Calculated properties

Task: estimate the HSE06 result for ordered GeS₀.₅Te₁.₅ (P3̄m1, No. 164) (same cell size and shape as Hf₂STe₃).
Answer: calculated VBM–CBM gap 0.00 eV

Q: What does r²SCAN give for Y₆C₂N (C2/m, No. 12) (ε_biax = -1.5% in the (010) plane)?
A: The volume is 21.8 Å³ per atom.

Task: estimate the vdW-DF2 result for Cr₂ZrS₄ (C2/m, No. 12) (FM ordering) (remark: doubtful: it includes the strain energy of another functional's geometry).
Answer: formation energy per atom -1.08 eV per atom

Q: What does r²SCAN+D3(BJ) give for ordered Hf₀.₇₅Ti₀.₂₅Se₁.₂₅Te₀.₇₅ (P3m1, No. 156)?
A: The density of states within about 0.4 eV of the Fermi energy is 0.254 states/eV per atom.

Task: estimate the PET-OMat-S (machine-learned potential) result for WCu₈ (I4/mmm, No. 139).
Answer: volume 12.4 Å³ per atom

Q: What does EV93 give for ordered In₀.₆Al₀.₄P₀.₄As₀.₆ (Imm2, No. 44)?
A: The direction-averaged hole mass m_h (harmonic mean) is 0.232 m0.

Q: What does mTASK give for InAl₅SbAs₅ (Pmm2, No. 25)?
A: The direction-averaged hole mass m_h (harmonic mean) is 0.372 m0.

Task: estimate the optPBE-vdW result for TiMn2P2 (I4/mmm).
Answer: formation energy per atom -0.64 eV per atom

Q: What does r²SCAN give for Pb₃MgSe₄ (R3̄m, No. 166)?
A: The volume is 27.2 Å³ per atom.

Task: estimate the LDA result for Ca₃FeNb₂O₉ (P3̄m1, No. 164) (remark: doubtful: the run may have ended in a false, metastable or unconverged electronic or spin state).
Answer: net magnetic moment μ 0.27 Bohr magnetons per atom

Task: estimate the r²SCAN result for Hf2Nb2CN (P3m1).
Answer: density of states within about 0.2 eV of the Fermi energy 0.581 states/eV per atom

Q: What does SevenNet-0 (machine-learned potential) give for Pd₄Ag₂Au (Immm, No. 71)?
A: The volume is 16.6 Å³ per atom.

Task: estimate the B1WC result for C₈H₉NOSe (P1̄, No. 2) (pressure: 1.5 GPa).
Answer: calculated VBM–CBM gap 4.03 eV

Q: What does PET-OMat-S (machine-learned potential) give for V₈Ir (I4/mmm, No. 139)?
A: The K_0 is 197 GPa.

Task: estimate the r²SCAN result for C6H28N6S6Ge2 (P-1).
Answer: K_0 17 GPa

Task: estimate the PBEsol result for CaV3O8 (P21/m) (remark: doubtful: the gap is so narrow that the bands may be inverted).
Answer: direction-averaged hole mass m_h (harmonic mean) 1.350 m0

Q: What does HSE06 give for CdSnTe₂ (P4/mmm, No. 123)?
A: The volume is 29.8 Å³ per atom.

Task: estimate the SevenNet-0 (machine-learned potential) result for Nb₃PdO₈ (Cm, No. 8) (remark: doubtful: the cell is unstable against strain in DFT).
Answer: K_0 50 GPa

Task: estimate the SevenNet-0+D3(BJ) (machine-learned potential) result for Cu₂MnZrS₄ (Fmm2, No. 42).
Answer: volume 19.4 Å³ per atom

Q: What does r²SCAN give for Sc₅RhPd₄ (P4/mmm, No. 123)?
A: The volume is 17.7 Å³ per atom.

Task: estimate the HSE06 result for HfRuRhIn (P4₂/mmc, No. 131).
Answer: calculated VBM–CBM gap 0.00 eV

Q: What does HISS+SOC give for SbS (P63mc)?
A: The calculated VBM–CBM gap is 0.00 eV.

Task: estimate the rev-vdW-DF2 result for NbSn₂S₆ (C2/m, No. 12) (+1.5% uniaxial deformation along [001]).
Answer: volume 22.3 Å³ per atom

Task: estimate the MACE-MPA-0 (machine-learned potential) result for Ca₂ScBiO₆ (Fm3̄m, No. 225).
Answer: wavenumber of the lowest-lying optical phonon at the Brillouin zone centre (negative if imaginary) -232.9 cm⁻¹

Task: estimate the PBEsol0 result for ordered RbK₀.₅Na₀.₅CuSb (Pm, No. 6).
Answer: calculated direct band gap 2.425 eV

Q: What does r²SCAN+D3(BJ) give for C21H12OS2 (P2/c) (remark: doubtful: two programs disagree under rVV10)?
A: The lattice constant c is 6.888 angstrom.
When it is measured, a = 16.974, b = 6.496, c = 7.115 Å (single crystal, 293 K, single-crystal X-ray diffraction, on the paper's own axes).

Q: What does MACE-MPA-0 (machine-learned potential) give for Zr₂₇O₄₉ (P3m1, No. 156)?
A: The volume is 12.0 Å³ per atom.

Task: estimate the r²SCAN-L result for WMo₁₁ (Immm, No. 71) (under +5.4% shear between [001] and [010]).
Answer: density of states within about 0.4 eV of the Fermi energy 0.640 states/eV per atom

Task: estimate the HSE06 result for Ag₂Cu₅ (I4/mmm, No. 139) (initial space group I4/mmm).
Answer: formation energy per atom 0.04 eV per atom

Task: estimate the r²SCAN+rVV10 result for LuFe₂CoC (P4/mmm, No. 123).
Answer: density of states within about 0.2 eV of the Fermi energy 0.853 states/eV per atom, spin polarization near the Fermi level -47.67 % and highest spin magnetic moment among all atomic sites 2.462 μB

Task: estimate the r²SCAN result for Tl₆Fe₂O₅ (Cm, No. 8) (same cell size and shape as K₆Fe₂O₅) (remark: doubtful: the gap is so narrow that the bands may be inverted).
Answer: conduction-band effective mass 0.41 m0

Q: What does WC give for RbNaRhF₆ (P312, No. 149)?
A: The density of states within about 0.2 eV of the Fermi energy is 0.903 states/eV per atom, the spin polarization near the Fermi level is -99.33 % and the highest spin magnetic moment among all atomic sites is 0.692 μB.